K3SbO3 (P213): calculated and measured properties

Volume. Calculations give 20.87 Å³/atom with DFT-r2SCAN and 20.2 Å³/atom with r2SCAN+rVV10. Measurements give 20.81 Å³/atom (293 K, diffraction).